GaAl2As3 (space group P3m1), (11-20) surface, 10.1 Å film
functional: PBE0@PBE
ionization energy: 6.0 eV

monoclinic MgSn5O6 (space group Cm), atomically thin sheet, number of layers: 2
functional: PBE+D3(BJ)
remark: doubtful
ionization energy: 4.8 eV

WMoS3Se (space group Cm), sheet, 3 layers
functional: HSE06@PBE
remark: doubtful
ionization energy: 5.8 eV

orthorhombic sodium monosulfide (Na2S) (space group Pnma), (001) surface, 4.2 Å slab
functional: PBE+D4
ionization energy: 3.0 eV

ilmenite cadmium metastannate (11-20) surface (space group R-3), 8.2 Å slab
functional: GGA-PBE
ionization energy: 6.8 eV

hexagonal CaCuP (11-20) surface (space group P63/mmc), 8.0 Å slab
functional: DFT-LDA
ionization energy: 3.9 eV

tetragonal InAl2PAs2 (100) surface (space group I-4m2), 6.1 Å slab
functional: GGA-PBEsol
ionization energy: 5.1 eV

BaCa2S3 (space group P-3m1), (11-20) surface, 8.3 Å film
functional: PBE+D4
ionization energy: 4.3 eV

monoclinic ordered Ge0.5Si0.5O2 (100) surface (space group P21), 8.8 Å slab
functional: GGA-PBE
ionization energy: 8.4 eV

alpha-PbF2 (space group Pnma), (001) surface, 15.3 Å film
functional: HSE06@PBE
ionization energy: 7.3 eV

pyrite-type platinum diantimonide (001) surface, 13.1 Å slab
functional: GGA-PBE
remark: doubtful: the k-points may have missed a band edge, or a crossing of bands
ionization energy: 4.6 eV

HfZrPtS6, neutral S on the Pt site (S_Pt) in a sheet, calculated in a cell of 36 atoms
functional: vdW-DF2
remark: doubtful
ionization energy: 6.5 eV

monoclinic SnGe2Te3 (010) surface (space group Cm), 4.3 Å slab
functional: TPSS
ionization energy: 4.6 eV

orthorhombic ordered Hf0.5Zr0.5O2 (010) surface (space group Pmmn), 7.2 Å slab
functional: GGA-PBEsol
ionization energy: 5.9 eV

Zn2SeTe (space group P3m1), (11-20) surface, 8.4 Å film
functional: GGA-PBE
ionization energy: 5.5 eV

orthorhombic ordered Hf0.5Ti0.5O2 (100) surface (space group Pmn21), 7.8 Å slab
functional: HSEsol
ionization energy: 8.5 eV

trigonal ordered Mg0.5Zn0.5O (11-20) surface (space group P3m1), 9.9 Å slab
functional: HSE06@PBE
ionization energy: 7.2 eV

monoclinic Ge2SiP3 (space group Cm), atomically thin sheet, number of layers: 1
functional: HSE06@PBE
ionization energy: 6.0 eV

dicadmium stannate (Cd2SnO4), thin (010)-oriented layer, ca. 10 Å thick
functional: PBEsol+U
ionization energy: 6.0 eV

RbGaF4 (space group I-4m2), (100) surface, 7.4 Å film
functional: HSE06@PBE
ionization energy: 10.5 eV

zinc-blende CdS (space group F-43m), (110) surface, 10.3 Å film
functional: HSE
ionization energy: 6.6 eV
observed: CdS (phase not stated): ionisation energy 6.7 eV (single crystal, (110) face, 1x1 surface)

monoclinic BiSbTe3 (space group P2/m), atomically thin sheet, number of layers: 1
functional: PBEsol+D3(BJ)
ionization energy: 5.2 eV

2H-tungsten(IV) telluride, atomically thin sheet, number of layers: 1
functional: PBE+rVV10L
ionization energy: 4.7 eV

beta-tritin tetranitride (0001) surface, 5.2 Å slab
functional: RPBE
ionization energy: 5.3 eV
observed: Sn3N4 (Fd-3m): ionisation energy 5.9 eV (film)

Ga2Al2P3Cl3, (100) film, about 10 Å thick (on the ordered crystal's own axes)
functional: GGA-PBEsol
ionization energy: 5.5 eV

indium mononitride (InN), (11-20) surface, 3.5 Å slab
functional: RPBE
ionization energy: 5.3 eV

CdPdO2 (space group Pmna), (110) surface, 7.0 Å film
functional: DFT-LDA
ionization energy: 5.6 eV

α-quartz SiO2 (space group P3121), (0001) surface, 5.5 Å film
functional: GGA-PBE
ionization energy: 8.2 eV
observed: SiO2 (amorphous): ionisation energy 9.4 eV

rhombohedral ordered AlP0.5As0.5 (11-20) surface (space group R3m), 17.9 Å slab
functional: GGA-PBE
ionization energy: 5.4 eV

trigonal ordered In0.5Ga0.5S0.5Se0.5 (space group P3m1), atomically thin sheet, number of layers: 4
functional: PBE+D3(BJ)
remark: doubtful
ionization energy: 6.1 eV

trigonal GaBP2 (11-20) surface (space group P3m1), 7.0 Å slab
functional: DFT-LDA
ionization energy: 5.4 eV

NaCl-type caesium fluoride (110) surface, 10.5 Å slab
functional: HSE06@PBE
ionization energy: 6.8 eV